Calculated properties

KVO(PO4) in Pna21; r2SCAN+U shifted to the HSE06 gap; a-axis refractive index at 589 nm 1.82; refractive index n along [010] at λ = 589 nm 1.81; index of refraction for c-polarized light (589 nm) 1.91
zircon-type yttrium orthovanadate; r2SCAN shifted to the HSE06 gap; RI at 589 nm (polarization ⊥ c) 2.01; index of refraction for c-polarized light (589 nm) 2.20; vs experiment: refractive index = 1.9573 (at 1064 nm, in the basal plane, minimum deviation), refractive index = 2.168 (single crystal, at 1064 nm, along c, 300 K)
Li2NiCl4 in No. 65; r2SCAN+U shifted to the HSE06 gap; a-axis refractive index at 589 nm 1.79; refractive index n along [010] at λ = 589 nm 1.80; index of refraction for c-polarized light (589 nm) 1.82